Calculated properties

copper(II) sulfide (P4$_2$/mmc) / LDA / cell volume per atom: 17.1 Å³/atom [lab value: CuS (P63/mmc): volume 16.97 Å³/atom (diffraction)]
KBaZrNbO$_6$ (F-43m), +1.6% equibiaxial strain in (001) / LDA / cell volume per atom: 13.6 Å³/atom